We ran DFT-r2SCAN on Lu2OSeF2 (R-3m) (+1% biaxial strain in the (11-20) plane) and found that its energy relative to the unstrained structure is 1.819 meV atom⁻¹ and its avg. in-plane stress (+ = tension) is 1.923 GPa.

We ran PET-OMAD-S (machine-learned potential) on trigonal Sc$_{3}$InAl$_{2}$N$_{6}$ (scandium indium aluminum nitride) (#164) and found that its Voigt–Reuss–Hill shear modulus is 127.8 GPa, its VRH-averaged elastic modulus E is 320.3 GPa, its elastic tensor component C$_{11}$ is 412.7 GPa, its elastic tensor component C$_{12}$ is 133.9 GPa, its elastic tensor component C$_{13}$ is 102.1 GPa and its elastic tensor component C$_{33}$ is 447.7 GPa.

We ran DFT-r2SCAN on tetragonal Ti-Pt-Ni compound TiPtNi$_{2}$ (#123) and found that its D(E) averaged from about 0.2 eV below to about 0.2 eV above E$_{F}$ is 0.273 states/eV per atom, its average v$_{F}$ is 2.690 10⁵ m/s, its free-carrier plasma energy averaged over all directions is 2.606 eV, its unscreened plasma energy in the basal plane is 2.711 eV, its bare c-axis plasma frequency ω$_{p}$,c is 2.382 eV and its direction-averaged ρλ is 37.40 10⁻¹⁶ Ω m².

We ran DFT-r2SCAN on half-Heusler SnRhTa and found that its computed energy gap is 1.22 eV.

We ran DFT-HSE06 on ZnPd5Al4 (P4/mmm) (on the lattice of MgPd5Al4) and found that its computed energy gap is 0.00 eV.

We ran DFT-r2SCAN on tetragonal RbAuC$_{2}$ (rubidium gold carbide) (#123) (uniaxial ε_[001] = -4.5%, ε$_{⊥}$ = 0) and found that its energy relative to the unstrained structure is 76.23 meV atom⁻¹ and its axial stress under uniaxial loading (tensile positive) is -22.50 GPa.

We ran r2SCAN+D3(BJ)-ATM on tetragonal W-Pd compound WPd$_{3}$ (#139) (at a pressure of 2.5 GPa) and found that its volume is 14.5 Å³/atom.

When hexagonal antiperovskite Ba$_{3}$NSb is calculated with HISS, the computed energy gap is 1.75 eV.

When Na2Mg2PAs (P4mm) is calculated with DFT-PBEsol, the volume is 21.9 Å³/atom.

We ran DFT-PBEsol on orthorhombic Cd$_{4}$HgTe$_{5}$ (cadmium mercury telluride) (#44) and found that its volume is 34.2 Å³/atom.

When ScAlN2 (P4/nmm) (at 4.5 GPa) is calculated with DFT-r2SCAN, the computed energy gap is 0.60 eV.

We ran DFT-HSE06 on triclinic In$_{2}$YCsI$_{4}$Br$_{2}$ (#1) (uniaxial strain ∥ [001]: +1%) and found that its computed energy gap is 2.98 eV.

We ran DFT-HSE06 on orthorhombic W-Au compound WAu$_{5}$ (#65) and found that its heat of formation is 0.46 eV atom⁻¹.

When tetragonal Pd-Pt-Au compound Pd$_{2}$PtAu (#123) is calculated with DFT-PBEsol (remark: without LO-TO splitting), the highest Γ-point phonon frequency is 204 1/cm.

When rhombohedral MgHgZn$_{2}$S$_{4}$ (magnesium mercury zinc sulfide) (#160) (under biaxial strain of -1.2% in the (0001) plane) is calculated with DFT-HSE06, the lowest optical phonon frequency at Γ (imaginary shown as negative) is 33.79 1/cm.

When orthorhombic Zn$_{2}$SiO$_{4}$ (#55) is calculated with DFT-PBEsol, the volume is 9.1 Å³/atom. In experiments on Zn2SiO4 (R-3), the volume is 12.42 Å³/atom (diffraction).

When trigonal AlGa$_{3}$As$_{2}$Sb$_{2}$ (#156) (under biaxial strain of -2% in the (11$\bar{2}$0) plane) is calculated with optPBE-vdW (remark: without LO-TO splitting), the highest Γ-point phonon frequency is 347 1/cm.

When ferroelectric TaLiO$_{3}$ (#161) (under biaxial strain of -1.6% in the (10$\bar{1}$0) plane) is calculated with DFT-r2SCAN, the lowest optical phonon frequency at Γ (imaginary shown as negative) is 147.3 1/cm, the mean high-frequency relative permittivity is 4.659 and the zero-frequency electronic refractive index (directional average) is 2.158. Experimentally, unstrained TaLiO3 (R3c) has an electronic permittivity of 4.527 (single crystal, along c, 300 K, polarized infrared reflectivity) and a refractive index of 2.18 (single crystal, at 633 nm, listed as n0).

We ran DFT-r2SCAN on monoclinic ZnAg$_{2}$GeSe$_{2}$S$_{2}$ (#5) and found that its electron band mass is 0.13 m_0.

When RbYSeTe (R3m) is calculated with DFT (LDA), the electron band mass is 0.51 m_0.

We ran DFT-r2SCAN on CdRhNiPb (F-43m) and found that its ρ is 12.02 g/cm^3, its avg. NN distance r$_{NN}$ is 2.785 angstrom, its unit-cell edge length a is 6.431 angstrom and its average distance from the Pb site to its 8 nearest neighbors is 2.785 angstrom.

When Cu2ScGaSe4 (I-42m) is calculated with DFT-PBEsol, the electron band mass is 0.74 m_0.

When orthorhombic ScCoIr$_{2}$B$_{2}$ (scandium cobalt iridium boride) (#66) (+2% (010) biaxial strain, out-of-plane dimension fixed) is calculated with DFT-r2SCAN, the D(E) averaged from about 0.4 eV below to about 0.4 eV above E$_{F}$ is 0.427 states/eV per atom, the energy relative to the unstrained structure is 17.00 meV atom⁻¹ and the avg. in-plane stress (+ = tension) is 10.78 GPa.

When orthorhombic Pd-Ni-Ag-Sn compound PdNi$_{2}$AgSn$_{2}$ (#65) is calculated with DFT-PBEsol, the D(E) averaged from about 0.2 eV below to about 0.2 eV above E$_{F}$ is 0.503 states/eV per atom, the Voigt–Reuss–Hill shear modulus is 45.39 GPa, the VRH-averaged elastic modulus E is 121.4 GPa, the isotropic Poisson ratio (VRH) is 0.338, the longitudinal sound velocity v$_{l}$ (polycrystalline) is 4.534 km s⁻¹ and the polycrystalline transverse sound velocity is 2.246 km s⁻¹.